## tetragonal TiGeO4 (space group I-4, tetragonal)
r2SCAN+D3(BJ)-ATM results
computed direct band gap: 4.950 eV

## monoclinic calcium metavanadate (space group C2/m, monoclinic), +2.4% biaxial strain in (001), no Poisson relaxation
HSE results
computed direct band gap: 4.568 eV
strain energy: 7.092 meV atom⁻¹
average in-plane stress (σxx + σyy)/2 (tensile > 0): 3.454 GPa

## AuAl (space group P21/m), +1.5% uniaxial strain along [001], other dimensions held
HSE results
computed electronic band gap: 0.0 eV
experiment: unstrained AuAl (monoclinic B31, P21/m): band gap = 0 eV (metallic, no gap)

## tetragonal Sr2RhPt3Si4 (strontium rhodium platinum silicide) (space group P-4m2, tetragonal)
r²SCAN results
unit-cell edge length a: 4.220 angstrom
lattice constant c: 10.12 angstrom
crystal density: 8.991 g/cm3
average nearest-neighbor distance ⟨dNN⟩: 2.616 angstrom

## InSe (space group I4/mmm)
PET-OMat-S (machine-learned potential) results
formation energy per atom: -0.5 eV atom⁻¹
experiment: InSe (phase not stated): formation enthalpy = -28.2 kcal/mol (298 K, combustion calorimetry)

## orthorhombic Na2NiS2 (sodium nickel sulfide) (space group Ibam, orthorhombic)
rMS-RPBEl results
remark: not the ground state
D(E) averaged from about 0.2 eV below to about 0.2 eV above EF: 0.521 states/eV per atom
spin polarization around the Fermi energy: -28.06 %
maximum local spin moment: 1.210 μ_B

## tetragonal BaZrN2 (barium zirconium nitride) (space group I-42d, tetragonal)
RPA@r2SCAN results
formation energy per atom: -1.3 eV atom⁻¹

## trigonal BaY2Se3 (barium yttrium selenide) (space group P-3m1, trigonal), ordered, space group P3m1, 17% unlike pairs
TM results
D(E) averaged from about 0.4 eV below to about 0.4 eV above EF: 0.408 states/eV per atom

## triclinic In2Ga2B4AsP7 (space group P1, triclinic), ordered, space group P1, 17% unlike pairs
PBEsol0 results
remark: doubtful: a label or description may not fit the structure that was computed
computed electronic band gap: 1.6 eV

## Sr2CaSe3 (space group Cmcm)
GGA-PBEsol results
remark: doubtful
electron effective mass m*: 0.50 m₀

## Fe4Pt3Ni (space group C2/m)
r²SCAN results
mean atomic volume: 13 A^3/atom

## rhombohedral Lu3O (lutetium oxide) (space group R-3c, rhombohedral)
sX-LDA results
computed electronic band gap: 0.0 eV

## rocksalt gallium(II) telluride (space group Fm-3m, cubic), under 4 GPa pressure
GGA-PBEsol results
mean atomic volume: 23 A^3/atom
experiment: GaTe (C2/m) at ambient pressure: volume = 29.94 Å³/atom (diffraction)

## tetragonal La4Ni6Rh2SiGe7 (space group I-42m, tetragonal)
SevenNet-0 (machine-learned potential) results
lowest optical-branch frequency at the BZ center (negative for an imaginary mode): 60.36 cm⁻¹

## YP5 (space group P21/m)
HSE results
mean atomic volume: 20 A^3/atom

## trigonal Al4B2P5Sb (space group P3m1, trigonal)
rMS-RPBEl results
remark: doubtful: it includes the strain energy of another functional's geometry
formation energy per atom: -0.2 eV atom⁻¹

## Y2AsBi (space group P4/mmm)
BLYP results
B0: 60 GPa

## tetragonal Ru-Co-Cu-Al compound RuCoCuAl (space group P4mm, tetragonal)
GGA-PBEsol results
single-crystal elastic constant C12: 181.8 GPa
single-crystal elastic constant C13: 180.5 GPa
single-crystal elastic constant C33: 271.8 GPa
single-crystal elastic constant C44: 151.1 GPa
maximum local spin moment: 1.063 μ_B
Poisson's ratio (Hill): 0.319

## rhombohedral Hg4ZnSeTe4 (space group R3m, rhombohedral), under uniaxial strain of -1% in the [0001] direction
PET-OMat-S (machine-learned potential) results
mean atomic volume: 34 A^3/atom

## In5Br4I (space group C2/m), +3.6% shear strain between [001] and [010]
r²SCAN results
average nearest-neighbor distance ⟨dNN⟩: 3.214 angstrom
shortest I nearest-neighbour distance: 3.443 angstrom
longest I–neighbour distance in the first coordination sphere: 3.546 angstrom

## Fe5Ge (space group P-3m1), +1% biaxial strain in the (11-20) plane, other dimensions held
PET-OMat-S (machine-learned potential) results
strain energy: 2.373 meV atom⁻¹
average in-plane stress (σxx + σyy)/2 (tensile > 0): 3.193 GPa

## RbInBiH (space group P3m1)
optB88-vdW results
B0: 20 GPa

## tetragonal In3CuO (indium copper oxide) (space group P4/mbm, tetragonal)
r2SCAN+D3(BJ) results
formation energy per atom: -0.1 eV atom⁻¹

## GdNb2Al4 (space group I4/mmm)
r²SCAN results
net spin moment: 1.0 μB per atom

## orthorhombic AgPSe (space group Pnma, orthorhombic), (001) biaxial strain, ε = +0.8%
HSE results
computed electronic band gap: 0.0 eV

## trigonal Mg2Hg6S5Se3 (space group P3m1, trigonal)
r2SCANh results
computed direct band gap: 0.394 eV

## tetragonal barium titanium oxide (space group P4mm, tetragonal), under uniaxial strain of +1.2% in the [110] direction
GGA-PBEsol results
remark: without LO-TO splitting
highest optical phonon frequency at Γ: 506 cm⁻¹
experiment: unstrained BaTiO3 (tetragonal perovskite, P4mm): highest zone-centre phonon = 520 cm⁻¹ (powder, 300 K, Raman spectroscopy)

## monoclinic PbHg5Se6 (lead mercury selenide) (space group C2/m, monoclinic)
DFT-LDA results
remark: doubtful: it includes the strain energy of another functional's geometry
formation energy per atom: -0.2 eV atom⁻¹

## NiAg8 (space group I4/mmm)
r²SCAN results
mean atomic volume: 17 A^3/atom

## trigonal Pb6SSe4Te (space group P3m1, trigonal), (0001) biaxial strain, ε = -1.2%
HSE results
computed direct band gap: 0.815 eV
strain energy: 1.444 meV atom⁻¹
average in-plane stress (σxx + σyy)/2 (tensile > 0): -0.933 GPa

## monoclinic CrTeBr (space group C2/m, monoclinic)
rVV10 results
lowest optical-branch frequency at the BZ center (negative for an imaginary mode): 73.27 cm⁻¹

## cubic Y-Ag-Cu-Pb compound YAgCuPb (space group F-43m, cubic)
r²SCAN results
D(E) averaged from about 0.2 eV below to about 0.2 eV above EF: 0.325 states/eV per atom
average band velocity magnitude at EF: 8.847 10⁵ m/s